KAu3S2 [C2/m] by optB88-vdW => calculated band gap 1.1 eV
α-CaH2, under biaxial strain of -2.4% in the (010) plane, other dimensions fixed by WC => calculated band gap 2.8 eV
CaCd2P2 [P-3m1] by PBEsol0 => calculated band gap 2.3 eV [measured: band gap = 1.58 eV (powder, photoluminescence)]
K2AgSbCl6 [Fm-3m], at 2 GPa by HSE03 => calculated band gap 1.7 eV
CuCoNi2Al4 [Pmmm], uniaxial [010] strain of -2% by DFT-PBE => calculated band gap 0.0 eV
Th2CeO6 [Immm], ε = +1.6% along [001], all other strain components zero by r2SCAN+D4 => calculated band gap 2.1 eV
ordered Ca3Si0.5Ge0.5O [Imm2], uniaxial [100] strain of +2.4% by HSE06@PBE => calculated band gap 0.7 eV [measured: unstrained Ca3Si0.5Ge0.5O (alloy, Pnma): band gap = 0.84 eV (diffuse reflectance)]
ordered Zr1.5Ti0.5O3Se [Pm], at a pressure of 12 GPa by DFT-r2SCAN => calculated band gap 1.2 eV
CdSnO2 [P4/nmm] by HSEsol => calculated band gap 1.6 eV
MgSiNSb [P3m1] by DFT-HSE06 => calculated band gap 0.8 eV
YRu3SnSi [P-6m2], (0001) plane strained biaxially by +2.4% by RPBE => calculated band gap 0.0 eV
AuInAsCl [R3m] by AM05 (remark: doubtful: the gap is so narrow that the bands may be crossed or inverted) => calculated band gap 0.1 eV